Simulation summary

Within r2SCAN+rVV10, Tl2TiF6 in Fm-3m is found to have a volume of 16.8 Å³/atom.
Within r2SCAN meta-GGA, ordered KMg<sub>0.5</sub>Hg<sub>3.5</sub> in P4/mbm is found to have a heat of formation of -0.19 eV atom⁻¹.
NNbS in Pmmn was studied in r2SCAN+rVV10, where its calculated smallest direct band-gap energy E<sub>g</sub>,dir equals 0.62 eV.
CLaN<sub>2</sub>Re in P4/mmm was studied in r2SCAN meta-GGA, where its heat of formation equals -0.41 eV atom⁻¹.
Within HSE06 with spin-orbit coupling, CuORb in Cmcm is found to have a minimum direct gap minus fundamental gap from HSE06 with spin-orbit coupling of 0.05 eV and a decrease in the HSE06 bandgap on including SOC of 0.00 eV.
Within r2SCAN meta-GGA, MgAl2C2 in P63/mmc is found to have a heat of formation of -0.11 eV atom⁻¹.
CeNSn in P4/nmm was studied in r2SCAN meta-GGA, where its volumetric mass density equals 6.69 g/cc, its cohesive energy equals 5.14 eV atom⁻¹ and its density of states at the Fermi level equals 0.473 per eV per atom.
Within r2SCAN+rVV10, LiNa<sub>2</sub>SbSe<sub>3</sub> in P2<sub>1</sub>2<sub>1</sub>2<sub>1</sub> is found to have a volume of 25.5 Å³/atom.
AgBr (silver bromide) in P4/nmm was studied in HSE06 with spin-orbit coupling, where its minimum direct gap minus fundamental gap from HSE06 with spin-orbit coupling equals 0.00 eV and its decrease in the HSE06 bandgap on including SOC equals 0.13 eV.
As<sub>2</sub>Be<sub>4</sub>GeK in P4mm was studied in r2SCAN meta-GGA, where its volume equals 17.3 Å³/atom.
Within r2SCAN meta-GGA, Be<sub>3</sub>Pd<sub>4</sub> in I4/mmm is found to have a volume of 11.7 Å³/atom.
Within r2SCAN meta-GGA, Bi<sub>2</sub>Pd<sub>3</sub>Te<sub>2</sub> in P-3m1 is found to have a heat of formation of -0.32 eV atom⁻¹.
LiPPb in P6<sub>3</sub>/mmc was studied in r2SCAN+rVV10, where its magnetic moment equals 0.00 μB per atom.
Within r2SCAN meta-GGA, AuTh in Cmcm is found to have a volumetric mass density of 13.67 g/cc.
Within derived from G0W0@r2SCAN (with r2SCAN's spin-orbit coupling added), KSnSb in P63mc is found to have a calculated absolute difference between the G0W0+SOC band gap and 1.7 eV of 0.85 eV.
Within r2SCAN meta-GGA, orthorhombic copper zinc silicon sulfide (temperature: 300) is found to have a LTC in the direction of easiest heat flow at 300 K from the phonon Boltzmann equation at the r2SCAN level of 8.69 W/mK, a directionally averaged lattice thermal conductivity κ<sub>l</sub> at 300 K for a monoisotopic composition (Peierls–Boltzmann equation, r2SCAN) of 7.81 W/mK, a four-phonon contribution to the total scattering rate of heat-carrying phonons at 300 K (BTE, r2SCAN) of 13 % and a phonon mean free path at which the normalized cumulative κ<sub>L</sub> reaches 0.5 (BTE with r2SCAN, T = 300 K) of 194.2 nm.
C<sub>4</sub>CuN<sub>3</sub> in Ima2 was studied in r2SCAN meta-GGA, where its calculated bandgap equals 2.81 eV.
Within r2SCAN meta-GGA, HfPtZn in Cmcm is found to have a heat of formation of -0.91 eV atom⁻¹.
Within r2SCAN meta-GGA, SrAlHO2 in Ima2 is found to have a hydrostatic piezoelectric strain constant of 20.3 pC/N, a minimum principal converse piezoelectric coefficient d with the field along the polar axis of 1.1 pC/N, a maximum shear piezoelectric coefficient of 30.3 pC/N and a maximum thickness-shear electromechanical coupling coefficient k² of 12.2 %.
Th2AsN2 in P-3m1 was studied in r2SCAN+rVV10, from the optical spectrum, where its conduction-electron plasma energy equals 2.31 eV.
Within DFT (PBEsol), half-Heusler MgPtSn is found to have a volumetric mass density of 9.07 g/cc and a density of states at the Fermi level of 0.43 per eV per atom.
Experiment gives Al2O3 (C2/m) a volume of 9.37 Å³/atom (diffraction). theta-alumina was studied in r2SCAN meta-GGA, where its volume equals 9.4 Å³/atom.
BaCeP<sub>2</sub>Rh<sub>2</sub> in P-3m1 was studied in DFT (PBE), where its volumetric mass density equals 7.05 g/cc, its decomposition energy (negative if stable) equals 68 meV atom⁻¹, its cohesive energy equals 5.19 eV atom⁻¹ and its density of states at the Fermi level equals 0.59 per eV per atom.
Within time-dependent LDA, B<sub>2</sub>IrOs in P-6m2 is found to have a main EELS peak energy (TDDFT) of 29.4 eV.